DFT results

crystal  space group  system  functional  remark  result  experiment
B2 ScPt  -  -  r2SCAN  -  volume per atom 17.8 Å^3/atom  volume 17.45 Å³/atom (diffraction)
Hf2VTiN4  I4/mmm, no. 139  -  PET-OMat-S (machine-learned potential)  not the ground state  volume per atom 10.7 Å^3/atom  -
hcp osmium  -  -  revTPSS  -  volume per atom 13.9 Å^3/atom  volume 13.98 Å³/atom (diffraction)
rocksalt lead selenide  Fm-3m, no. 225  -  PBE  without LO-TO splitting  highest-frequency Γ mode without LO–TO splitting 38 cm⁻¹  zone-centre TO phonon 5.5 meV (rock-salt)
KSnSb  P63mc, no. 186  -  PET-OMAD-S+D3(BJ) (machine-learned potential)  -  lowest Γ-point phonon frequency excluding acoustic modes (imaginary reported as negative) 38.01 cm⁻¹; lattice thermal conductivity at room temperature, averaged over x, y and z 1.581 W/m·K; κ_L (⊥ c, 300 K) 1.606 W/m·K; lattice contribution to the c-axis thermal conductivity at room temperature 1.532 W/m·K; mean κ_lat of the monoisotopic crystal at room temperature 1.591 W/m·K  -
cubic lithium sulfide  -  -2.4% biaxial strain in the (111) plane  PBE  -  average electron effective mass 0.39 m0  -
wurtzite ZnTe  P63mc  -2.4% biaxial strain in the (0001) plane  AM05  -  calculated minimum direct band gap 1.300 eV  ZnTe (P63mc): band gap 2.3 eV (nanostructure, micro-photoluminescence of single nanowires at room temperature)
Ti2NbCN2  I4/mmm, no. 139  -  PBE  -  volume per atom 10.3 Å^3/atom  -
rock-salt CaS  Fm-3m  +1% uniaxial strain along [001]  PBEsol  -  volume per atom 22.5 Å^3/atom  unstrained CaS (Fm-3m): volume 23.03 Å³/atom (diffraction)
wurtzite AlN  P63mc  -0.75% uniaxial strain along [11-20]  rSCAN  -  volume per atom 10.3 Å^3/atom  unstrained AlN (P63mc): volume 10.43 Å³/atom (diffraction)
TiMo  Pm-3m, no. 221  -  PBEsol  -  second-order elastic constant C44 5.61 GPa; Voigt-Reuss-Hill Poisson ratio ν_VRH 0.464; polycrystalline longitudinal elastic wave velocity v_l 5.108 km s⁻¹; transverse elastic wave velocity in the polycrystal 1.332 km s⁻¹; θ_D from elastic constants 182.4 K  -
NbC (niobium carbide)  P63/mmc, no. 194  -  r2SCAN  -  ρ_ab (phonon-limited, 300 K) 56.56 micro-ohm cm; ρ_c (phonon-limited, 300 K) 20.89 micro-ohm cm; electron-phonon coupling constant λ 0.965; electronic mean free path ℓ at room temperature 3.375 nm  NbC (Fm-3m): resistivity 19 μΩ cm; NbC (rocksalt, Fm-3m): electron–phonon coupling constant 0.848 (single crystal, by McMillan's formula, resistivity and susceptibility with McMillan equation)
C15 ZrW2  -  -  PET-OMAD-S (machine-learned potential)  without LO-TO splitting  highest-frequency Γ mode without LO–TO splitting 261 cm⁻¹  -
CaCN2  R-3m  -  LDA  without LO-TO splitting  highest-frequency Γ mode without LO–TO splitting 2115 cm⁻¹  highest zone-centre phonon 2031 cm⁻¹ (powder, IR absorption)
ordered CdSe0.25S0.75  P-43m, no. 215  -  PBEsol  -  density 5.060 g/cm3; mean distance to the closest neighbouring atom 2.544 angstrom; lattice constant a 5.897 angstrom; mean S–neighbor distance (4 nearest neighbors) 2.533 angstrom; mean Se–neighbor distance (4 nearest neighbors) 2.615 angstrom  -
rock-salt SnAs  Fm-3m  -1% uniaxial strain along [001]  r2SCAN  -  bulk resistivity at room temperature 9.0 micro-ohm cm  unstrained SnAs (Fm-3m): resistivity 50 μΩ cm (298 K)